Q: What does bond-order (force field) give for wurtzite ZnTe in P6₃mc, No. 186 (+1% biaxial strain in the (11-20) plane) (remark: without LO-TO splitting)?
A: The ω_max(Γ) is 239 cm⁻¹.
When unstrained ZnTe (zinc blende, F-43m) is measured, the highest zone-centre phonon is 177 cm⁻¹ (single crystal, 300 K, off-resonance Raman).

Q: What does PBEsol give for alpha-Ti?
A: The N(E) within ~0.4 eV of E_F is 1.297 states/eV per atom.

Q: What does PET-OMat-S (machine-learned potential) give for ScInPbBr₆ in P312, No. 149?
A: The incompressibility is 13 GPa.

Q: What does PBEsol give for La₆MoS₁₂ in R3̄, No. 148?
A: The frequency of the lowest Γ-point optical mode (negative values denote imaginary frequencies) is -73.39 cm⁻¹.

Task: estimate the PBEsol result for TiBiTe₂ in P6̄m2, No. 187.
Answer: frequency of the lowest Γ-point optical mode (negative values denote imaginary frequencies) 32.01 cm⁻¹

Task: estimate the PBEsol result for CaZnGe in F4̄3m, No. 216 (remark: doubtful).
Answer: resistivity ρ at 300 K 46.5 μΩ·cm

Q: What does vdW-DF-C09 give for AuAgSn in P4/nmm, No. 129?
A: The formation enthalpy is -0.09 eV/atom.

Q: What does PBEsol give for ScTaC₂ in R3̄m, No. 166?
A: The C33 is 454.8 GPa, the C44 is 189.8 GPa, the ħω_p (directional average) is 3.651 eV, the ab-plane unscreened plasma frequency is 3.700 eV, the bare c-axis plasma frequency ω_p,c is 3.552 eV and the directionally averaged resistivity–mean free path product is 24.30 10⁻¹⁶ Ω m².